Formula, Space group, System, experiment, Functional, Remark, Formation energy per atom [eV per atom]
HfZrO3Te, Pmm2, -, -, PBE, doubtful: it relaxed to a cell whose proportions differ from the given one's by over 8%, -2.62
Al2YSc3O9, P3m1, -, -, r2SCAN, -, -3.37
EuCo2P2, I4/mmm, -, -, PET-OMat-S (machine-learned potential), doubtful: it relaxed to a cell whose proportions differ from the given one's by over 8%, -0.93
HfSi3C2Ge2, P3m1, -, -, LDA, doubtful: it includes the strain energy of another functional's geometry, 0.07
GaAlAs2, Pmc2_1, -, -, PBEsol, -, -0.36
ScB3N4, Imm2, -, -, LDA, doubtful: it includes the strain energy of another functional's geometry, -1.48
CSi3O8, P3m1, -, -, PBEsol, -, -2.28
Mg2PCl, P3m1, -, -, PBE+D3+SOC, -, -1.16
NiAs-type CrSb, P63/mmc, started as Pnma, "formation enthalpy = -5.999 kJ/mol, or -0.03109 eV/atom (powder, 298 K, high-temperature direct synthesis calorimetry)", PBE, -, 0.10
Mg6SeSTe4, C222, -, -, PET-MAD-S 1.6+D3(BJ) (machine-learned potential), -, -1.21
Sn6ZnS7, I-4m2, -, -, LDA, -, -0.28
HfZr2SiO8, P-4m2, -, -, PBEsol, -, -3.09
HfVO4, P2_12_12, -, -, r2SCAN, -, -3.24
Ta2W3Mo, Cmm2, -, -, MACE-MPA-0 (machine-learned potential), -, -0.04
RhPtPb4, Cmme, -, -, MACE-MPA-0 (machine-learned potential), -, -0.11
InGaAl2S6, R3, -, -, MACE-MPA-0+D3(BJ) (machine-learned potential), -, -0.89
CrMn2Te3, C2/m, -, -, PBEsol, -, -0.01
PCoS3, P4mm, -, -, MACE-MPA-0 (machine-learned potential), doubtful: it includes the strain energy of another functional's geometry, 0.19
MgFeO2, R-3m, -, -, SCAN, doubtful: it includes the strain energy of another functional's geometry, -2.17
CsRbCl2, P4/mmm, -, -, PBE+D3(BJ), -, -2.08
BiAsSeTe2, -, two-dimensional crystal, -, PBE, -, -0.15
SnAsGe2, Pmm2, -, -, r2SCAN, doubtful: it includes the strain energy of another functional's geometry, 0.29
CdZrO3, R3c, -, -, PBEsol, -, -2.51
Sn3Si2C3, P3m1, -, -, PBE, doubtful: it includes the strain energy of another functional's geometry, 0.38